Simulation summary

According to PBE, Ni<sub>2</sub>PtCoSi<sub>4</sub> [#6] (+1.6% uniaxial deformation along [100]) has a d<sub>max</sub> from Pt to its first coordination shell of 2.809 Å and a ⟨ε<sub>⊥</sub>⟩ of -0.616 %.
According to PBE, Hf2ZrNb2N5 [R-3m] (+2% biaxial strain in the (0001) plane, other dimensions held) has an electronic DOS in a window of about ±0.2 eV centered on the Fermi energy of 0.418 states/eV per atom and an average in-plane normal stress (+ tensile, − compressive) of 11.29 GPa.
At the r2SCAN+D4 level, Ga<sub>4</sub>N<sub>3</sub>As [#156] shows an electronic DOS in a window of about ±0.2 eV centered on the Fermi energy of 0.118 states/eV per atom.
According to PBE, Ga<sub>3</sub>PSb<sub>2</sub> [#156] has an atomic volume of 27 A^3/atom.
According to PET-OMat-S (machine-learned potential), Ni<sub>2</sub>Pt<sub>4</sub>Ge<sub>2</sub>Si [#38] (biaxial ε<sub>∥</sub> = -3%, (001) plane) has an E(ε) − E(0) of 18.75 meV/atom and an average in-plane normal stress (+ tensile, − compressive) of -6.874 GPa.
According to MACE-MPA-0 (machine-learned potential), Ti<sub>2</sub>HfC<sub>3</sub> [#139] has a modulus of rigidity (Hill average) of 192.1 GPa, a Hill Young's modulus E<sub>H</sub> of 456.7 GPa, a c<sub>11</sub> of 491.7 GPa, a c<sub>12</sub> of 139.5 GPa, a c<sub>13</sub> of 94.03 GPa and a c<sub>33</sub> of 561.3 GPa.
Experimentally, unstrained WS2 (P63/mmc) has a band gap of 1.49 eV (scanning tunnelling spectroscopy). At the PBE level, WS<sub>2</sub> [#194] (+2.4% uniaxial deformation along [11-20]) shows a calculated E<sub>gap</sub> of 0.9 eV.
At the PBE+U level, SnFe<sub>2</sub>PbO<sub>6</sub> [#225] shows an electronic DOS in a window of about ±0.2 eV centered on the Fermi energy of 0.280 states/eV per atom, a spin polarization around the Fermi energy of 61.49 % and a largest on-site spin moment of 3.816 Bohr magnetons.
According to PBE+D3(BJ), Ga<sub>2</sub>InAlS<sub>6</sub> [#146] has a calculated E<sub>gap</sub> of 1.0 eV.
As measured, WN (phase not stated) has a density of 15940 kg/m³. At the PBEsol level, WN [#186] shows an a-axis length of 2.889 Å, a lattice parameter c of 6.416 Å, a density of 14.17 g/cm^3, a mean nearest-neighbour distance of 1.991 Å, a minimum distance from N to its nearest neighbors of 1.991 Å and a d<sub>max</sub> from N to its first coordination shell of 2.065 Å.
According to MACE-MPA-0 (machine-learned potential), TiWO<sub>4</sub> [#12] has a lowest zone-center optical phonon frequency (negative if imaginary) of -133.3 cm⁻¹.
At the PBEsol level, Si<sub>2</sub>GeSn [#115] shows an atomic volume of 24 A^3/atom.
Measurements on Bi (R-3m) find a = 4.546, c = 11.862 Å (hexagonal axes, 298 K, asymmetric X-ray film method) and a density of 9803 kg/m³ (rhombohedral). At the PBE level, rhombohedral Bi [#166] shows an a-axis length of 4.583 Å, a lattice parameter c of 12.16 Å, a density of 9.414 g/cm^3, a mean nearest-neighbour distance of 3.108 Å and a min. NN distance for Bi of 3.108 Å.
Measurements on unstrained LaCuOS (P4/nmm) find a volume of 17.00 Å³/atom (diffraction). According to WC, LaCuOS [P4/nmm] (-3% uniaxial strain along [110]) has an atomic volume of 16 A^3/atom.
According to r2SCAN, Pt<sub>3</sub>FeB<sub>4</sub> [#8] has an electronic DOS in a window of about ±0.2 eV centered on the Fermi energy of 0.310 states/eV per atom, a spin polarization around the Fermi energy of -14.99 % and a largest on-site spin moment of 1.282 Bohr magnetons.
According to SevenNet-0 (machine-learned potential), WVN<sub>2</sub> [#187] has a heat of formation of -0.7 eV per atom.
According to PET-OMat-S (machine-learned potential), Ti<sub>3</sub>HfSi<sub>4</sub> [#11] has an atomic volume of 16 A^3/atom.
At the PBE level, Nb2CN [Pmm2] (+1% biaxial strain in the (100) plane) shows an electronic DOS in a window of about ±0.2 eV centered on the Fermi energy of 0.569 states/eV per atom, an average Fermi velocity of 3.532 10⁵ m/s, an E(ε) − E(0) of 4.590 meV/atom and an average in-plane normal stress (+ tensile, − compressive) of 6.353 GPa.
In the lab, unstrained Fe (Im-3m) shows a saturation moment per atom of 2.22 μB (magnetization). At the SCAN level, bcc Fe [#229] (+2.25% strain along the [110] axis, no transverse cell relaxation) shows a magnetic moment per atom of 2.6 μB per atom.
As measured, unstrained HfO2 (P21/c) has a volume of 11.53 Å³/atom (diffraction). According to PET-MAD-S 1.6+D3(BJ) (machine-learned potential), monoclinic HfO<sub>2</sub> [#14] (biaxial ε<sub>∥</sub> = -1.5%, (001) plane) has an atomic volume of 11 A^3/atom.
At the MACE-MPA-0 (machine-learned potential) level, Si<sub>3</sub>N<sub>2</sub>O<sub>3</sub> [#36] shows a modulus of rigidity (Hill average) of 101.3 GPa, a Hill Young's modulus E<sub>H</sub> of 265.7 GPa, a polycrystalline Poisson's ratio ν (Hill average) of 0.311, a longitudinal sound velocity v<sub>l</sub> (polycrystalline) of 10.22 km/s, a transverse elastic wave velocity in the polycrystal of 5.354 km/s and a Θ<sub>D</sub> (elastic) of 844.5 K.
At the r2SCAN+rVV10 level, a two-dimensional structure of AlLiCl<sub>4</sub> shows an electron affinity (EA) of 2.7 eV.
According to PBE, a two-dimensional structure of MgSnO<sub>2</sub> (isotropic in-plane strain of -2%) has an electron affinity (EA) of 2.9 eV.
At the r2SCAN level, Cd<sub>2</sub>MgS<sub>3</sub> [#186] (at 4.5 GPa) shows an a-axis length of 4.027 Å, a lattice parameter c of 19.63 Å, a density of 4.161 g/cm^3, a mean nearest-neighbour distance of 2.444 Å, a minimum distance from S to its nearest neighbors of 2.395 Å and a d<sub>max</sub> from S to its first coordination shell of 2.498 Å.